Simulation summary

compound & symmetry & system & method & remark & result & lab value \\
\hline
cubic Ca$_4$LiB$_3$N$_6$ & Im$\bar{3}$m, #229 & Ge incorporated on the B sublattice, substitution level 1/6 & B1WC & - & calculated largest energy gap near the Fermi level 1.425 eV; calculated HOMO-LUMO energy gap ΔE$_{HL}$ 1.425 eV; total magnetic moment per cell 1 Bohr magnetons; largest local spin magnetic moment μ$_{spin}$ 0.200 Bohr magnetons & - \\
monoclinic InBi$_2$S$_4$Cl & C2/m, #12 & Pb incorporated on the Bi sublattice, substitution level 1/6 & GGA-PBEsol & - & calculated largest energy gap near the Fermi level 1.332 eV; calculated HOMO-LUMO energy gap ΔE$_{HL}$ 0.000 eV & - \\
monoclinic NbTaLa$_2$O$_8$ & P2, #3 & P incorporated on the O sublattice (site 1 of 4), 12.5% P doping & evGW@r2SCAN & - & calculated largest energy gap near the Fermi level 2.036 eV; calculated HOMO-LUMO energy gap ΔE$_{HL}$ 2.036 eV & - \\
tetragonal ZnHg$_2$Cd$_2$Te$_5$ & I$\bar{4}$m2, #119 & As incorporated on the Te sublattice (next to 4 Hg), 20% As doping & r²SCAN & - & calculated largest energy gap near the Fermi level 0.282 eV; calculated HOMO-LUMO energy gap ΔE$_{HL}$ 0.000 eV & - \\
LiSr3NbO6 & R-3c & - & GW (G₀W₀@r2SCAN) & - & calculated largest energy gap near the Fermi level 5.186 eV; calculated HOMO-LUMO energy gap ΔE$_{HL}$ 5.186 eV & - \\
MgNi2O4 & I41/amd & - & B3LYP & - & calculated largest energy gap near the Fermi level 2.253 eV; calculated HOMO-LUMO energy gap ΔE$_{HL}$ 2.253 eV; largest local spin magnetic moment μ$_{spin}$ 0.853 Bohr magnetons & - \\
InAl2BP4 & Pm & neutral Al vacancy (site 1 of 2), 32-atom cell & HSE06 & - & calculated largest energy gap near the Fermi level 0.394 eV; calculated HOMO-LUMO energy gap ΔE$_{HL}$ 0.000 eV & - \\
HgGeF6 & R-3 & Ag substituting for Hg, 1 in 4 & optB88-vdW & - & calculated largest energy gap near the Fermi level 2.103 eV; calculated HOMO-LUMO energy gap ΔE$_{HL}$ 0.000 eV & - \\
monoclinic AlLi$_5$S$_4$ & P2$_1$/m, #11 & neutral Al-on-S antisite (site 2 of 3), 40-atom simulation cell & DD-RSH-CAM & doubtful & calculated largest energy gap near the Fermi level 2.123 eV & - \\
orthorhombic Al$_2$O$_3$ & Pbcn, #60 & vanadium incorporated on the Al sublattice, 6.25% V doping & GGA-PBEsol & doubtful & calculated largest energy gap near the Fermi level 2.747 eV & undoped Al2O3 (α, R-3c): band gap = 8.8 eV (direct) \\
chalcopyrite MgSiP$_2$ & - & - & PBEsol+D3(BJ) & - & calculated largest energy gap near the Fermi level 1.215 eV; calculated HOMO-LUMO energy gap ΔE$_{HL}$ 1.215 eV & band gap = 2.03 eV (chalcopyrite, 298 K, pseudodirect, E perpendicular to c, photoconductivity) \\
KLaTi2O6 & Imm2 & P substituting for O (site 2 of 3), 1 in 24 & DD-RSH-CAM & - & calculated largest energy gap near the Fermi level 2.269 eV; calculated HOMO-LUMO energy gap ΔE$_{HL}$ 2.269 eV; total magnetic moment per cell 1 Bohr magnetons; largest local spin magnetic moment μ$_{spin}$ 0.480 Bohr magnetons & - \\
trigonal Lu$_3$YLa$_2$O$_9$ & P3m1, #156 & Ba incorporated on the Lu sublattice (site 2 of 3), substitution level 1/9 & HSE06 & - & calculated largest energy gap near the Fermi level 4.902 eV; calculated HOMO-LUMO energy gap ΔE$_{HL}$ 0.000 eV; total magnetic moment per cell 1 Bohr magnetons; largest local spin magnetic moment μ$_{spin}$ 0.188 Bohr magnetons & - \\
rhombohedral Ga$_6$InP$_7$ & R3m, #160 & neutral In-on-P antisite (site 4 of 7), 42-atom simulation cell & HSE06 & doubtful: the moment doesn't fit the electron count, so bands are partly filled on this k-mesh & calculated largest energy gap near the Fermi level 0.667 eV; calculated HOMO-LUMO energy gap ΔE$_{HL}$ 0.000 eV; total magnetic moment per cell 1 Bohr magnetons; largest local spin magnetic moment μ$_{spin}$ 0.111 Bohr magnetons & - \\
trigonal InSiTe$_3$ & P$\bar{3}$1m, #162 & - & HSE06 & - & calculated largest energy gap near the Fermi level 0.959 eV; calculated HOMO-LUMO energy gap ΔE$_{HL}$ 0.959 eV & - \\
chalcopyrite MgGeP$_2$ & - & - & r2SCANh & - & calculated largest energy gap near the Fermi level 2.192 eV; calculated HOMO-LUMO energy gap ΔE$_{HL}$ 2.192 eV & MgGeP2 (sphalerite, F-43m): band gap = 2.0 eV \\
MgAl2O4 & Cmcm & S substituting for O (next to 4 Al), 6.25% S & HSE06 & - & calculated largest energy gap near the Fermi level 5.455 eV; calculated HOMO-LUMO energy gap ΔE$_{HL}$ 5.455 eV & - \\
monoclinic MgLiCl$_2$Br & P2$_1$/m, #11 & - & GGA-PBEsol & - & calculated largest energy gap near the Fermi level 4.872 eV; calculated HOMO-LUMO energy gap ΔE$_{HL}$ 4.872 eV & - \\
monoclinic Sn$_2$FeLiO$_6$ & C2/c, #15 & - & r²SCAN & not the ground state & calculated largest energy gap near the Fermi level 1.645 eV; calculated HOMO-LUMO energy gap ΔE$_{HL}$ 1.645 eV & - \\
rhombohedral Ge$_2$Bi$_2$S$_2$Te$_3$ & R3m, #160 & - & LDA & - & calculated largest energy gap near the Fermi level 0.399 eV; calculated HOMO-LUMO energy gap ΔE$_{HL}$ 0.399 eV & - \\
monoclinic BiMnSe$_2$I & C2/m, #12 & Si incorporated on the Bi sublattice, 25% Si doping & r2SCAN+rVV10 & not the ground state & calculated largest energy gap near the Fermi level 0.896 eV; calculated HOMO-LUMO energy gap ΔE$_{HL}$ 0.896 eV & - \\
monoclinic Al$_3$Ga$_3$As$_2$Sb$_4$ & Pm, #6 & neutral Ga-on-Sb antisite (site 3 of 4), 24-atom simulation cell & HSE06 & - & calculated largest energy gap near the Fermi level 0.397 eV; calculated HOMO-LUMO energy gap ΔE$_{HL}$ 0.000 eV & - \\
triclinic Sn$_8$Pb$_2$Se$_5$Te$_5$ & P1, #1 & - & HSE06 & - & calculated largest energy gap near the Fermi level 0.285 eV; calculated HOMO-LUMO energy gap ΔE$_{HL}$ 0.285 eV & - \\
orthorhombic Cu$_3$PSe$_4$ & Pmn2$_1$, #31 & Sn incorporated on the Se sublattice (site 2 of 3), substitution level 1/16 & HSE06 & - & calculated largest energy gap near the Fermi level 0.302 eV; calculated HOMO-LUMO energy gap ΔE$_{HL}$ 0.212 eV & undoped Cu3PSe4 (Pmn21): band gap = 1.4 eV (powder, 295 K, diffuse reflectance) \\
In2AlAs3 & P1 & Ga substituting for In (site 1 of 4), 1 in 12 & HSE06 & - & calculated largest energy gap near the Fermi level 1.089 eV; calculated HOMO-LUMO energy gap ΔE$_{HL}$ 1.089 eV & - \\
SnGeSi2O8 & P2/m & - & HSE06 & - & calculated largest energy gap near the Fermi level 4.577 eV; calculated HOMO-LUMO energy gap ΔE$_{HL}$ 4.577 eV & - \\
tetragonal Zn$_2$OSe & I$\bar{4}$2d, #122 & - & HSE06 & - & calculated largest energy gap near the Fermi level 1.833 eV; calculated HOMO-LUMO energy gap ΔE$_{HL}$ 1.833 eV & - \\
Ga4Al4Te3Se5 & P3m1 & P substituting for Se (site 2 of 5), 1 in 20 & HSE06+D3(BJ) & - & calculated largest energy gap near the Fermi level 1.169 eV; calculated HOMO-LUMO energy gap ΔE$_{HL}$ 0.160 eV & - \\
tetragonal Rb$_2$Cs$_2$OBr$_2$ & I4/mmm, #139 & - & r²SCAN & - & calculated largest energy gap near the Fermi level 1.344 eV; calculated HOMO-LUMO energy gap ΔE$_{HL}$ 1.344 eV & - \\
cubic CrLaF$_6$ & Fm$\bar{3}$m, #225 & S incorporated on the F sublattice, substitution level 1/24 & HSE06 & - & calculated largest energy gap near the Fermi level 2.484 eV; calculated HOMO-LUMO energy gap ΔE$_{HL}$ 2.007 eV; total magnetic moment per cell 11 Bohr magnetons; largest local spin magnetic moment μ$_{spin}$ 2.853 Bohr magnetons & - \\
Sr2AsCl & R-3m & neutral As interstitial, 28-atom cell & r²SCAN & - & calculated largest energy gap near the Fermi level 1.421 eV; calculated HOMO-LUMO energy gap ΔE$_{HL}$ 0.000 eV & - \\
CdHgZn2S4 & Pm & neutral Zn-on-Cd antisite, 32-atom cell & sX-LDA & - & calculated largest energy gap near the Fermi level 1.578 eV; calculated HOMO-LUMO energy gap ΔE$_{HL}$ 1.578 eV & - \\